DFT results

* BiO3Sc in R32: DFT (PBE) volume 14.3 Å³/atom; vs expt.: BiO3Sc (C2): volume 13.73 Å³/atom (diffraction)